First-principles data

When CoSi (R-3m) is calculated with r2SCAN, the lattice constant a is 3.906 Å, the lattice constant c is 4.782 Å, the density is 6.860 g/cm³, the mean distance to the nearest neighbour is 2.391 Å and the mean distance from Si to its 8 nearest neighbours is 2.392 Å. Measurements on CoSi (cubic, P213) find a density of 6.65 g/cm³.

When substitutional S on the N site (site 2 of 4) in rhombohedral Al3GaIn2N6 (R3) (on 1 of 24 sublattice sites) is calculated with r2SCAN, the lattice constant a is 5.688 Å, the lattice constant c is 16.17 Å, the mean distance from the doped site to its 4 nearest neighbours is 2.327 Å and the change in volume per atom is 2.947 %.

When Cl substituting for Te (next to 3 Sb) in GeBi2Sb2Te7 (P-3m1) (1 in 21) is calculated with rev-vdW-DF2, the lattice constant a is 4.377 Å, the lattice constant c is 23.37 Å, the mean distance from the doped site to its 3 nearest neighbours is 3.004 Å and the change in volume per atom is -0.043 %.

When substitutional Lu on the Y site in orthorhombic OSe2SnY (Cmme) (on 1 of 6 sublattice sites) is calculated with rVV10, the lattice constant a is 5.517 Å, the lattice constant b is 5.558 Å, the lattice constant c is 15.16 Å, the mean distance from the doped site to its 4 nearest neighbours is 2.226 Å and the change in volume per atom is -0.397 %.

When triclinic AlGa5MgN2P5 (P1) (close dopant pair) is calculated with r2SCAN, the lattice constant a is 6.323 Å, the lattice constant b is 7.110 Å, the lattice constant c is 12.01 Å and the shortest distance between the two Mg atoms is 3.571 Å.

We ran r2SCAN on orthorhombic BaCu3O4 (Cmmm) and found that its lattice constant a is 5.507 Å, its lattice constant b is 10.97 Å, its lattice constant c is 3.954 Å, its density is 5.447 g/cm³, its mean distance to the nearest neighbour is 2.029 Å and its mean distance from Ba to its 8 nearest neighbours is 2.809 Å. Measurements on BaCu3O4 (Cmmm) find a = 5.5, b = 10.98, c = 3.92 Å (diffraction, on the paper's own axes).

We ran r2SCAN on monoclinic As5Ga5InP (P2) and found that its lattice constant a is 5.707 Å, its lattice constant b is 5.707 Å and its lattice constant c is 9.005 Å.

When V substituting for Mo (site 1 of 2) in LiAlMo2O8 (P-1) (1 in 8) is calculated with HSE06, the lattice constant a is 6.592 Å, the lattice constant b is 7.020 Å, the lattice constant c is 7.238 Å, the mean distance from the doped site to its 4 nearest neighbours is 1.712 Å and the change in volume per atom is -0.898 %.

We ran r2SCAN on substitutional Ge on the As site (site 4 of 5) in monoclinic ordered In0.875Ga0.125As0.625Sb0.375 (Pm) (on 1 of 10 sublattice sites) and found that its lattice constant a is 6.211 Å, its lattice constant b is 4.384 Å, its lattice constant c is 17.68 Å, its mean distance from the doped site to its 4 nearest neighbours is 2.569 Å and its change in volume per atom is -0.108 %.

We ran r2SCAN on tetragonal MoRh9Ti2 (P4/mmm) and found that its lattice constant a is 3.822 Å and its lattice constant c is 11.48 Å.

We ran r2SCAN on Ca2LaZn3 (P4/mmm) and found that its lattice constant a is 3.649 Å, its lattice constant c is 11.33 Å, its density is 4.569 g/cm³, its mean distance to the nearest neighbour is 3.183 Å and its shortest distance between two atoms is 3.168 Å.

We ran r2SCAN on cubic CoMg (Fd-3m) and found that its lattice constant a is 11.35 Å. In experiments on it, a = 11.434 Å (diffraction).

When F substituting for N (site 1 of 2) in orthorhombic ZnGeN2 (Pna21) (1 in 16) is calculated with HSE06, the lattice constant a is 5.489 Å, the lattice constant b is 6.497 Å, the lattice constant c is 5.155 Å, the mean distance from the doped site to its 4 nearest neighbours is 2.217 Å and the change in volume per atom is 0.984 %.

We ran r2SCAN on substitutional O on the N site (site 1 of 3) in rhombohedral Ga6InN7 (R3) (on 1 of 14 sublattice sites) and found that its lattice constant a is 8.589 Å, its lattice constant c is 7.958 Å, its mean distance from the doped site to its 4 nearest neighbours is 2.058 Å and its change in volume per atom is 1.184 %.

We ran r2SCAN on C substituting for P in Ga4Al2N5P (Cm) (1 in 6) and found that its lattice constant a is 12.10 Å, its lattice constant b is 3.226 Å, its lattice constant c is 7.754 Å, its mean distance from the doped site to its 4 nearest neighbours is 1.935 Å and its change in volume per atom is -1.730 %.

When substitutional Bi on the Se site in trigonal ordered MoSSe0.5Te0.5 (P3m1) (on 1 of 4 sublattice sites) is calculated with r²SCAN+D3(BJ), the lattice constant a is 3.316 Å, the mean distance from the doped site to its 3 nearest neighbours is 2.844 Å and the change in volume per atom is 1.197 %.

When Pt substituting for Pd in YPdAu4 (R3m) (25% Pt) is calculated with r2SCAN, the lattice constant a is 5.439 Å, the lattice constant c is 13.34 Å, the mean distance from the doped site to its 6 nearest neighbours is 2.737 Å and the change in volume per atom is 0.181 %.

When tetragonal Fe2B (I4/mcm) is calculated with PBEsol, the lattice constant a is 5.008 Å, the lattice constant c is 4.179 Å, the density is 7.761 g/cm³, the mean distance to the nearest neighbour is 2.124 Å and the shortest distance between two atoms is 2.090 Å. In the lab, Fe2B (I4/mcm) shows a = 5.1 Å (tetragonal) and a density of 7.43 g/cm³.

We ran r2SCAN on Cd substituting for In in Y2ScInN4 (C2/m) (1 in 4) and found that its lattice constant a is 22.04 Å, its lattice constant b is 3.372 Å, its lattice constant c is 5.798 Å, its mean distance from the doped site to its 6 nearest neighbours is 2.472 Å and its change in volume per atom is 0.461 %.

When Fe substituting for Cu in Pt7Cu2 (P-31m) (1 in 6) is calculated with r2SCAN, the lattice constant a is 4.742 Å, the lattice constant c is 6.755 Å, the mean distance from the doped site to its 12 nearest neighbours is 2.714 Å and the change in volume per atom is 0.255 %.

When Ga3Al4N7 (R3m) is calculated with r2SCAN, the lattice constant a is 3.129 Å and the lattice constant c is 53.66 Å.

We ran PBEsol on a (100) thin film of GeLaTa (~8 Å thick, indexed on the ordered crystal's axes) and found that its lattice constant a is 4.033 Å, its lattice constant b is 8.318 Å, its mean distance to the nearest neighbour is 2.794 Å and its height between the outermost atoms is 6.328 Å.

We ran r2SCAN on Hf2V3Fe (R-3m) and found that its lattice constant a is 5.168 Å and its lattice constant c is 11.98 Å.

We ran r2SCAN on monoclinic MgO8V4 (Pm) and found that its lattice constant a is 5.061 Å, its lattice constant b is 2.908 Å and its lattice constant c is 9.163 Å.